When Pb (Fm-3m) is measured, the superconducting temperature is 7.2 K (roughly). With anisotropic Eliashberg theory in r2SCAN, we obtain for fcc Pb (mu star: 0.09) an anisotropic Eliashberg T_c (r2SCAN) of 8.3 K.